First-principles data

Within r²SCAN+rVV10, Tl3SbTeSe2 in No. 8 is found to have a modulus of rigidity (G) of 10 GPa and a modulus of elasticity of 25 GPa.

Within r2SCAN, Ru2Al3 in P-3m1 is found to have a modulus of rigidity (G) of 75 GPa and a modulus of elasticity of 194 GPa.

FeTa2 in No. 140 was studied in r2SCAN, where its modulus of rigidity (G) equals 65.1 GPa and its modulus of elasticity equals 177 GPa.

CrMoB4 in No. 166 was studied in r2SCAN, where its modulus of rigidity (G) equals 240 GPa and its modulus of elasticity equals 570 GPa.

Within PBE, GaAl3O6 in Pc is found to have a modulus of rigidity (G) of 127.7 GPa and a modulus of elasticity of 322 GPa.

Within r2SCAN, Sc2Be3Zn in P63/mmc is found to have a modulus of rigidity (G) of 73.1 GPa and a modulus of elasticity of 174 GPa.

Sc2CsF7 in No. 63 was studied in r²SCAN+rVV10, where its modulus of rigidity (G) equals 21 GPa and its modulus of elasticity equals 51 GPa.

MnSbS in No. 14 (NSP calculation) was studied in PBE, where its modulus of rigidity (G) equals 77 GPa and its modulus of elasticity equals 189 GPa.

lithium tungstate in No. 15 was studied in r2SCAN, where its modulus of rigidity (G) equals 13.7 GPa and its modulus of elasticity equals 33 GPa.

Within r2SCAN, PtBaP in No. 187 is found to have a modulus of rigidity (G) of 35 GPa and a modulus of elasticity of 92 GPa.

YPtIn in P-62m was studied in r2SCAN, where its modulus of rigidity (G) equals 33 GPa and its modulus of elasticity equals 90 GPa.

KScC2O6 in No. 148 was studied in r2SCAN, where its modulus of rigidity (G) equals 26 GPa and its modulus of elasticity equals 67 GPa.

Experimentally, Ti3Al (P63/mmc) has a shear modulus of 59 GPa and a Young's modulus of 145 GPa (polycrystal, 298 K, stoichiometric binary). Within PBE, D019 trititanium aluminide is found to have a modulus of rigidity (G) of 61 GPa and a modulus of elasticity of 155 GPa.

In8RuZr2 in No. 123 was studied in r2SCAN, where its modulus of rigidity (G) equals 30.6 GPa and its modulus of elasticity equals 82 GPa.

Within r²SCAN+U, Mn2HF3 in P-421m is found to have a modulus of rigidity (G) of 28 GPa and a modulus of elasticity of 76 GPa.

Ti2Sr2BaO7 in No. 139 (NSP calculation) was studied in r2SCAN, where its modulus of rigidity (G) equals 90 GPa and its modulus of elasticity equals 225 GPa.